Computed values

EuZnGeS4 (Fddd) by revPBE -> cell volume per atom 24.2 Å³/atom; vs observed: volume = 23.04 Å³/atom (296 K, diffraction)
L12 PtFe3 by optB86b-vdW -> cell volume per atom 12.7 Å³/atom; vs observed: volume = 12.97 Å³/atom (diffraction)
TiCoSn (F-43m) by optB86b-vdW -> cell volume per atom 17.1 Å³/atom; vs observed: volume = 18.08 Å³/atom (diffraction)
B33 NiZr by LAK -> cell volume per atom 17.4 Å³/atom; vs observed: volume = 16.65 Å³/atom (diffraction)
B11 TiAu (P4/nmm) by PBE0 -> cell volume per atom 16.7 Å³/atom; vs observed: TiAu (Pm-3m): volume = 17.23 Å³/atom (diffraction)
tetragonal Sn3NaK3Se8 (P4/nbm, no. 125) by HSE06+D3 -> cell volume per atom 28.4 Å³/atom
zinc-blende CdS by r2SCANh -> cell volume per atom 25.3 Å³/atom; vs observed: volume = 24.81 Å³/atom (diffraction)
rock-salt LiCl (Fm-3m) by PBEsol, at 300 K with vibrations, on the crystal relaxed again in that -> cell volume per atom 17.0 Å³/atom; vs observed: volume = 17.00 Å³/atom (diffraction)
1T-PtS2 by vdW-DF-cx -> cell volume per atom 17.6 Å³/atom; vs observed: volume = 18.26 Å³/atom (diffraction)
coloradoite (HgTe) by PBEsol, at 300 K with vibrations, on the crystal relaxed again in that -> cell volume per atom 34.6 Å³/atom; vs observed: volume = 34.01 Å³/atom (diffraction)
cubic TlCl (Pm-3m, no. 221) by RPBE -> cell volume per atom 33.1 Å³/atom; vs observed: volume = 29.68 Å³/atom (diffraction)
alpha-CsCl (Pm-3m, no. 221) by r2SCAN+rVV10, at 300 K with vibrations -> cell volume per atom 35.3 Å³/atom; vs observed: volume = 35.04 Å³/atom (diffraction)
fluorite-type Ga2Au by LDA -> cell volume per atom 18.2 Å³/atom; vs observed: volume = 18.57 Å³/atom (diffraction)
orthorhombic InBiBa2S5 (Cmc21, no. 36) by r²SCAN -> cell volume per atom 27.8 Å³/atom; vs observed: volume = 27.36 Å³/atom (293 K, diffraction)
D024 Pd3Hf by r²SCAN -> cell volume per atom 15.8 Å³/atom; vs observed: volume = 15.57 Å³/atom (diffraction)
zinc-blende GaSb by SCAN -> cell volume per atom 28.6 Å³/atom
trigonal Se (P3221, no. 154) by B3LYP (remark: it relaxed far from the starting structure) -> cell volume per atom 41.6 Å³/atom; vs observed: volume = 27.10 Å³/atom (diffraction)
orthorhombic NiTa2S5 (Cmcm, no. 63) by PBE+U -> cell volume per atom 22.9 Å³/atom
OsAl2 (I4/mmm) by r2SCAN0 -> cell volume per atom 13.6 Å³/atom
CdI2-type FeI2 by r2SCAN+D4 -> cell volume per atom 32.0 Å³/atom
dimorphite (As4S3) by GGA-PBE -> cell volume per atom 34.5 Å³/atom; vs observed: volume = 26.28 Å³/atom (diffraction)
L21 MnCo2Ge by GGA-PBE -> cell volume per atom 11.8 Å³/atom
orthorhombic FeYO3 (Pnma, no. 62) by r²SCAN -> cell volume per atom 11.2 Å³/atom; vs observed: volume = 11.19 Å³/atom (diffraction)
trigonal Al3Pt2 (P-3m1, no. 164) by r2SCANh -> cell volume per atom 15.8 Å³/atom
tetragonal Ga3Co (P42/mnm, no. 136) by r²SCAN -> cell volume per atom 15.3 Å³/atom; vs observed: volume = 15.33 Å³/atom (diffraction)
rhombohedral BaLiB9O15 (R-3c, no. 167) by GGA-PBEsol -> cell volume per atom 11.5 Å³/atom; vs observed: volume = 11.37 Å³/atom (293 K, diffraction)
orthorhombic Gd2Ba3P4S16 (Pbcn, no. 60) by vdW-DF3-opt2 -> cell volume per atom 24.5 Å³/atom; vs observed: volume = 24.87 Å³/atom (293 K, diffraction)
2H-MoSe2 (P63/mmc, no. 194) by r²SCAN -> cell volume per atom 21.7 Å³/atom
MgNi3C (Pm-3m) by optB86b-vdW -> cell volume per atom 11.0 Å³/atom
monoclinic Ca4GdO10B3 (Cm, no. 8) by B3LYP -> cell volume per atom 12.8 Å³/atom; vs observed: volume = 12.49 Å³/atom (diffraction)
jeppeite (Ti6K2O13) by r2SCAN+D4 -> cell volume per atom 12.6 Å³/atom; vs observed: volume = 12.73 Å³/atom (diffraction)
red bronze Mo3KO9 by GGA-PBE -> cell volume per atom 14.8 Å³/atom; vs observed: volume = 13.59 Å³/atom (diffraction)